A sheet of Cu2WP2Cl2 [Fmm2] (2 layers) was studied in r2SCAN+D3(BJ) (remark: doubtful), where its workfunction equals 3.70 eV.

A neutral H interstitial in TiVCN [R3m] (28-atom cell) was studied in r2SCAN+rVV10, where its density of states N(E) averaged over approximately EF ± 0.4 eV equals 0.414 states/eV per atom.

W4S7Se [Pm, monoclinic] was studied in PBE+D3(BJ), where its unit cell dimension a equals 5.485 angstrom, its unit-cell parameter b equals 3.168 angstrom, its lattice constant c equals 12.23 angstrom and its angle between the a and c axes of the conventional cell equals 90.02 deg.

NiAgCu2 [P21/m, monoclinic] was studied in EAM (force field), where its lowest q = 0 optical phonon frequency ν_opt (minus sign if imaginary) equals 49.56 1/cm.

A nanosheet of WSSe [P3m1, trigonal] (4 layers) was studied in r²SCAN (remark: doubtful), where its electron affinity χ equals 4.61 eV.

Within GGA-PBEsol, Ge5SiN8 [F-43m, cubic] is found to have an elastic tensor component C44 of 234.7 GPa.

Within GGA-PBE, the (100) AgCuAs2S2 surface [Pmn21, orthorhombic] (5.8 Å film) is found to have a mean distance to the closest neighbouring atom of 2.271 angstrom, a slab thickness between the outermost nuclei of 4.345 angstrom and a shortest interatomic distance of 2.187 angstrom.

Within HSE, AlGa7As4Sb4 [P3m1, trigonal] is found to have a calculated energy band gap of 0.00 eV.

Within GGA-PBE, HfGeSi4N8 [Pm, monoclinic] is found to have a formation energy per atom of -0.88 eV per atom.

Within GGA-PBEsol, In2NAs [P-4m2, tetragonal] is found to have a unit cell dimension a of 3.894 angstrom and a lattice constant c of 5.557 angstrom.

Ta on the W site in WReO6 [P4/mmm, tetragonal] (1 in 4) was studied in GGA-PBE, where its unit cell dimension a equals 3.818 angstrom, its lattice constant c equals 7.645 angstrom, its average of the 6 shortest interatomic distances from the doping site equals 1.963 angstrom and its atomic volume change ΔΩ/Ω0 equals 0.996 %.

A neutral Ga antisite on the Al site in Ga3AlN4 [P-43m, cubic] (32-atom cell, from the pure elements) was studied in PET-OMat-S (machine-learned potential), where its energy of formation equals 1.85 eV.

Within HSE, S substituting for Te in a sheet of GaTe (1 in 18) (remark: doubtful) is found to have an electron affinity χ of 3.39 eV.

Within PET-OMat-S (machine-learned potential), Ta8NbWC10 [P2/m, monoclinic] is found to have a Hill-averaged shear modulus GH of 173.1 GPa, an E_Hill of 440.7 GPa, a highest zone-center phonon frequency of the computed cell of 644.3 1/cm, a mixing energy relative to Ta4NbC5 and Ta4WC5 in the R-3m structure of -0.731 meV atom⁻¹, a polycrystalline Poisson's ratio ν (Hill average) of 0.273 and a longitudinal sound velocity vl (polycrystalline) of 6.357 km/s.

The (110) surface of Sc2CN [P4/mmm] (9.2 Å film) was studied in GGA-PBE, where its workfunction equals 4.12 eV.

Within HSE06@PBE, Bi3Te2Se [P3m1] (remark: doubtful: the step to a band edge, which was taken from another method's bands, may not hold here) is found to have a calculated max. energy gap near EF of 0.389 eV and a calculated HOMO-LUMO energy gap ΔEHL of 0.389 eV.

Within MS2, Ta4CN [P21/m, monoclinic] is found to have a calculated energy band gap of 0.00 eV.

VCo2NiSi2 [P21/m] was studied in MACE-MPA-0 (machine-learned potential), where its formation energy per atom equals -0.52 eV per atom.

Experimentally, bulk SnS2 (4-layer polytype, P63mc) has a band gap of 2.22 eV (optical absorption). A nanosheet of 4H-SnS2 (2 layers) was studied in HSE06@PBE, where its calculated energy band gap equals 2.23 eV.

Si3GeSn2 [P3m1, trigonal] was studied in GGA-PBEsol, where its unit cell dimension a equals 4.138 angstrom, its lattice constant c equals 10.13 angstrom, its crystal density equals 4.357 g/cc, its mean distance to the closest neighbouring atom equals 2.476 angstrom and its smallest separation between two non-hydrogen atoms equals 2.343 angstrom.

In experiments on Nb2O5 (phase not stated), the ionisation energy is 7.79 eV. Within GGA-PBE, the (010) Nb2O5 surface [Pmmn, orthorhombic] (19.5 Å film) is found to have an E_vac − E_VBM of 5.83 eV.

Within DFT-LDA, a nanosheet of Sb2Te3 [R-3m, rhombohedral] (2 layers) is found to have an E_vac − E_VBM of 4.89 eV.

K2NaTaNb2O9 [Pm, monoclinic] was studied in GGA-PBE, where its mean atomic volume equals 13.1 A^3/atom.

Pb3S2Se [Immm, orthorhombic] was studied in PET-MAD-S 1.6 (machine-learned potential) (remark: without LO-TO splitting), where its highest-frequency Γ mode without LO–TO splitting equals 200 1/cm.

Within GGA-PBEsol, FeCoPt2 [Pmmm] is found to have a magnetic moment of 1.37 μB/atom.

Within r2SCAN+SOC, Pt3Ag [Cmmm] (under +0.5% of biaxial strain in the (110) plane) is found to have a density of states N(E) averaged over approximately EF ± 0.4 eV of 0.845 states/eV per atom.

Experimentally, SiC (27-layer polytype, R3m) has a volume of 10.34 Å³/atom (diffraction). rock-salt SiC [Fm-3m, cubic] was studied in RPBE, where its mean atomic volume equals 8.5 A^3/atom.

Within PBE+D3(BJ), Cl substituting for Se in β-AuSe [C2/m] (1 in 18) is found to have a unit cell dimension a of 7.715 angstrom, a unit-cell parameter b of 3.736 angstrom, a lattice constant c of 6.537 angstrom, an average of the 3 shortest interatomic distances from the doping site of 2.504 angstrom and an atomic volume change ΔΩ/Ω0 of 0.238 %.

A nanosheet of GeIn2Te4 [R-3m, rhombohedral] (1 layer) was studied in rev-vdW-DF2, where its formation energy per atom equals -0.15 eV per atom.

Ti2Sn3S5Se5 [P3m1, trigonal] was studied in PBE+D3(BJ), where its formation energy per atom equals -0.73 eV per atom.

Within PW91, the (0001) hcp Cd surface [P63/mmc, hexagonal] (10.6 Å film) (remark: doubtful) is found to have a density of states N(E) averaged over approximately EF ± 0.2 eV of 0.244 states/eV per atom.

the (11-20) GaBP2 surface [R3m, rhombohedral] (3.5 Å film) was studied in GGA-PBEsol, where its E_vac − E_VBM equals 5.70 eV.